SiNH6F [R3m] (at p = 1 GPa) was studied in rev-vdW-DF2, where its volume equals 9.6 A^3/atom. LiIrSi2O6 [R3] was studied in HSE06, where its E_form equals -1.95 eV atom⁻¹. Within HSE06, KU2Te6 [Immm] (uniaxial strain ∥ [001]: +0.75%) is found to have a magnetization M of 0.44 μB/atom. orthorhombic silicon phosphide [Cmc2_1] was studied in rev-vdW-DF2, where its theoretical smallest direct gap equals 1.282 eV. Experiment gives SiP (Cmc21) a band gap of 1.71 eV. Within HSE06, BaSiBr6 [Fm-3m] is found to have a theoretical smallest direct gap of 2.642 eV. PuIn2 [P6/mmm] was studied in HISS (remark: not the ground state), where its magnetization M equals 1.83 μB/atom. Hf5In [Cmmm] was studied in LDA+SOC, where its DOS near E_F (about ±0.2 eV) equals 1.119 states/eV per atom. Within PET-MAD-S 1.6 (machine-learned potential), CsY2TlTe4 [P-6m2] is found to have an elastic modulus C44 of 17.16 GPa, an isotropic Poisson ratio (VRH) of 0.256, a longitudinal sound velocity v_l (polycrystalline) of 3.033 km s⁻¹, a transverse acoustic velocity v_T in polycrystalline form of 1.736 km s⁻¹ and a θ_D from elastic constants of 171.9 K. LuCu4Al8 [I4/mmm] was studied in rVV10, where its DOS near E_F (about ±0.4 eV) equals 0.280 states/eV per atom. Within r2SCAN, HfV2C2 [C2] is found to have a theoretical density of 8.417 g cm⁻³, an average nearest-neighbor distance of 2.063 angstrom, an a-axis lattice constant of 5.161 angstrom, a length of lattice vector b of 9.364 angstrom, a c-axis length of 5.210 angstrom and a β (conventional cell) of 107.5 degrees. Within HSE06, A15 V3Pb [Pm-3n] (remark: without LO-TO splitting) is found to have a highest-frequency Γ mode without LO–TO splitting of 258 cm⁻¹. Within PBEsol, Sr2MnO3 [C2/c] (+2% biaxial strain in the (001) plane) (remark: not the ground state) is found to have a maximum local spin moment of 4.117 μB, a strain energy per atom of 4.872 meV per atom and a mean in-plane stress σ_∥ (positive = tensile) of 2.647 GPa. PrAgAl3 [I4mm] was studied in PET-OMat-S (machine-learned potential), where its elastic modulus C44 equals 50.66 GPa, its isotropic Poisson ratio (VRH) equals 0.270, its longitudinal sound velocity v_l (polycrystalline) equals 5.037 km s⁻¹, its transverse acoustic velocity v_T in polycrystalline form equals 2.826 km s⁻¹ and its θ_D from elastic constants equals 340.2 K. Zn5Te2SSe2 [P1] (P1 order with 61% unlike pairs) was studied in r2SCANh, where its theoretical E_gap equals 2.42 eV. Within PBE0@PBE, ordered Cd0.5Zn0.5S [P3m1] ((0001) in-plane biaxial strain of +2%) is found to have a theoretical E_gap of 3.16 eV. B20 manganese monogermanide (uniaxial strain ∥ [001]: -1.5%) was studied in PBEsol, where its volume equals 12.7 A^3/atom. Within HSE06, Gd2CN2O2 [P-3m1] is found to have a maximum local spin moment of 6.856 μB. Within PBEsol, Pd6Si [P4/mmm] is found to have a theoretical density of 10.71 g cm⁻³, an average nearest-neighbor distance of 2.503 angstrom, an a-axis lattice constant of 3.890 angstrom, a c-axis length of 6.829 angstrom and a d_avg (Pd site to first-shell neighbours) of 2.684 angstrom. CaCrRh2 [P4/mmm] (at p = 12 GPa) was studied in r2SCAN (remark: doubtful), where its volume equals 15.1 A^3/atom. Within PET-OMat-S (machine-learned potential), CaZrSiGeO7 [P1] ((001) in-plane biaxial strain of -0.8%) is found to have a volume of 13.2 A^3/atom. Within HSE12s, Au3CuS2 [I4_1/amd] is found to have a theoretical smallest direct gap of 1.234 eV. Ba2GaVO6 [Fm-3m] was studied in r2SCAN, where its volume equals 12.3 A^3/atom. Within PBEsol, Ba2MgSeO6 [Fm-3m] ((001) in-plane biaxial strain of +2.4%) is found to have a volume of 12.8 A^3/atom. U2Co3Si [P6_3/mmc] was studied in PBEsol+SOC, where its magnetization M equals 0.05 μB/atom. Within PET-OMat-S (machine-learned potential), Co3Ni4Pd [P2/m] is found to have a volume of 11.4 A^3/atom. CdGa2SiO6 [R3] was studied in PBEsol, where its volume equals 9.9 A^3/atom. Within LDA, MnAuCoGe [F-43m] is found to have a volume of 13.5 A^3/atom. Within rev-vdW-DF2, tungsten disulfide [Pa-3] is found to have a compression modulus of 154 GPa. Experiment gives WS2 (P63/mmc) a bulk modulus of 61 GPa. Y2BiN2 [I4/mmm] was studied in PBEsol, where its DOS near E_F (about ±0.2 eV) equals 0.925 states/eV per atom. Within r2SCAN+D3(BJ), W3MoSe4Te4 [Cm] is found to have a volume of 23.3 A^3/atom. Within HSE06, CaNiO [P42/mmc] is found to have a compression modulus of 100 GPa. Mn2GeSe4 [I-42m] was studied in DD-r2SCANH, where its theoretical E_gap equals 1.86 eV.